At the LAK level, breithauptite (NiSb) (space group P6_3/mmc, no. 194) (-1% strain applied along the [0001] axis) shows a calculated electronic band gap of 0.00 eV.
According to MACE-MPA-0 (machine-learned potential), trigonal magnesium cadmium zinc oxide MgCdZn2O4 (space group P3m1, no. 156) (P3m1-ordered, unlike-pair fraction 10%) has a volume per atom of 13.4 Å3/atom.
According to PET-OMat-S+D3(BJ) (machine-learned potential), trigonal Te (external pressure of 3 GPa) (remark: without LO-TO splitting) has an ω_max(Γ) of 147 cm^-1. Experiment gives Te (P3221) at ambient pressure a highest zone-centre phonon of 141 cm⁻¹ (Raman at room temperature).
According to DFT-LDA, Cu5NiSn2 (space group Amm2) (-1% biaxial strain in the (010) plane) has a volume per atom of 13.0 Å3/atom.
According to GGA-PBE, CuAu-ordered GaInP2 (+1.6% equibiaxial strain in (001)) has a calculated smallest valence-to-conduction band gap at the same k-point of 0.970 eV. Experiment gives unstrained GaInP2 (alloy, F-43m) a band gap of 1.9 eV (295 K).
At the DFT-LDA level, trigonal magnesium cadmium selenide MgCdSe2 (space group P3m1, no. 156) (at the lattice parameters of MgZnSe2) shows an average nearest-neighbor distance of 2.466 angstrom and an avg. NN distance at the Cd site (4 neighbors) of 2.518 angstrom.
At the r²SCAN level, trigonal indium gallium antimonide In2GaSb3 (space group P3m1, no. 156) (+3% equibiaxial strain in (0001)) (remark: doubtful) shows a density of states within about 0.2 eV of the Fermi energy of 0.030 states/eV per atom.
According to PBE+D3(BJ), trigonal cadmium zinc oxide CdZnO2 (space group P3m1, no. 156) (-1% equibiaxial strain in (0001)) has a volume per atom of 14.1 Å3/atom.
At the GGA-PBEsol level, SiGeN2O (space group P21) (-1% biaxial strain in the (100) plane) (remark: doubtful) shows a hole effective mass m_h* harmonically averaged over directions of 1.796 m0.
At the GGA-PBEsol level, tetragonal intermetallic FeCoPd (space group I4mm, no. 107) shows a ρ × λ (directional average) of 8.692 10⁻¹⁶ Ω m², a bulk resistivity × MFP, basal plane of 7.002 10⁻¹⁶ Ω m² and a ρλ along the c-axis of 16.81 10⁻¹⁶ Ω m².
According to PBE+D3(BJ), hexagonal cadmium sulfide CdS (space group P6_3mc, no. 186) has a calculated smallest valence-to-conduction band gap at the same k-point of 1.200 eV. As measured, CdS (zincblende, F-43m) has a band gap of 2.53 eV.
According to PET-OMAD-S (machine-learned potential), monoclinic Ti3Mo5CN7 (space group Cm, no. 8) (+2.4% equibiaxial strain in (010)) has a volume per atom of 10.1 Å3/atom.
According to HSE06@PBE, monoclinic yttrium aluminum oxide YAl3O6 (space group C2/m, no. 12) (-3.6% equibiaxial strain in (001)) has a calculated electronic band gap of 6.71 eV.
According to GGA-PBEsol, tetragonal manganese nickel nitride Mn3NiN (space group P-4m2, no. 115) (+1.2% equibiaxial strain in (001)) has a lattice parameter a of 3.795 angstrom, a unit-cell parameter c of 3.699 angstrom, a crystallographic density D_x of 7.405 g/cc, an average nearest-neighbor distance of 2.015 angstrom, a smallest first-neighbour distance of manganese of 1.849 angstrom and a d_max from Mn to its first coordination shell of 1.901 angstrom.
At the PBE+D3(BJ) level, CaCl2-type CaBr2 (remark: without LO-TO splitting) shows an ω_max(Γ) of 213 cm^-1.
According to optB86b-vdW, TiTaC2 (space group P4/mmm) has a density of states within about 0.2 eV of the Fermi energy of 0.302 states/eV per atom and an average Fermi velocity of 6.758 10⁵ m/s.